1. InTeCl (P21/c): HSE electronic part of the relative permittivity (εel) 5.74, refractive index 2.40, optical birefringence 0.252, R (below Eg) 0.169, electronic contribution to the polarizability 13.6 Å³ per formula unit
2. AlCoCr₄S₈ (F-43m, #216): HSE electronic part of the relative permittivity (εel) 9.41, refractive index 3.07, optical birefringence 0.000, R (below Eg) 0.258, electronic contribution to the polarizability 43.2 Å³ per formula unit
3. Ba3Sn2S7 (P21/c): HSE electronic part of the relative permittivity (εel) 4.72, refractive index 2.17, optical birefringence 0.034, R (below Eg) 0.137, electronic contribution to the polarizability 45.6 Å³ per formula unit
4. yttrium dititanate (Cmc2₁, #36): HSE electronic part of the relative permittivity (εel) 4.46, refractive index 2.11, optical birefringence 0.022, R (below Eg) 0.128, electronic contribution to the polarizability 16.6 Å³ per formula unit; vs experiment: Y2Ti2O7 (Fd-3m): refractive index 2.34 (quoted bulk value)
5. RbSmSe2 (R-3m): r²SCAN and r²SCAN+rVV10 electronic part of the relative permittivity (εel) 5.04, ionic dielectric constant ε_ion 6.82, refractive index 2.25, optical birefringence 0.292, R (below Eg) 0.147, electronic contribution to the polarizability 17.2 Å³ per formula unit
6. NaH2PO4·2H2O (P212121): r²SCAN electronic part of the relative permittivity (εel) 2.16, ionic dielectric constant ε_ion 2.92, refractive index 1.47, optical birefringence 0.045, R (below Eg) 0.036, electronic contribution to the polarizability 8.83 Å³ per formula unit; vs experiment: refractive index 1.4629 (at 589 nm)
7. O₇RuY₃ (C222₁, #20): HSE electronic part of the relative permittivity (εel) 4.98, refractive index 2.23, optical birefringence 0.026, R (below Eg) 0.145, electronic contribution to the polarizability 19.3 Å³ per formula unit
8. NiO₅Ti₂ (C2/c, #15): HSE electronic part of the relative permittivity (εel) 5.25, refractive index 2.29, optical birefringence 0.102, R (below Eg) 0.154, electronic contribution to the polarizability 11.7 Å³ per formula unit